Calculated properties

Calculations on Cr3Mo3Si2 (space group #155) with DFT (PBEsol) yield a density of states within about 0.4 eV of the Fermi level of 0.659 states/eV per atom. With DFT-LDA, we obtain for a (100)-oriented surface of ordered PtGe0.5Si0.5 (space group #31) (5.4 Å thick) a work function of 5.04 eV. With PET-OMat-S (machine-learned potential), we obtain for Co2FeSi (space group #225) a volume of 11.1 Å³/atom. Calculations on a (010)-oriented surface of ordered Ga0.25Al0.75P0.25As0.75 (space group #8) (8.0 Å thick) with PBEsol+D3(BJ) yield an ionization energy of 5.31 eV. Calculations on LaNi2P2 (space group #139) with DFT (PBE) yield a lattice constant a of 4.010 Å and a lattice constant c of 9.683 Å. In experiments on it, a = 4.01, c = 9.604 Å (295 K, X-ray diffraction). With DFT (PBEsol), we obtain for a neutral missing Au atom (VAu) in TlAuP2 (space group #160) (28-atom simulation cell, with respect to the elemental phases) a formation energy of -0.80 eV. Calculations on Mg2Zn3CdO6 (space group Cm) with r2SCAN meta-GGA yield a mean distance from Zn to its 4 nearest neighbours of 1.984 Å and a mean distance from Cd to its 4 nearest neighbours of 2.154 Å. With r2SCAN meta-GGA, we obtain for KIF4 (space group #69) (remark: doubtful) a lattice constant c of 11.35 Å.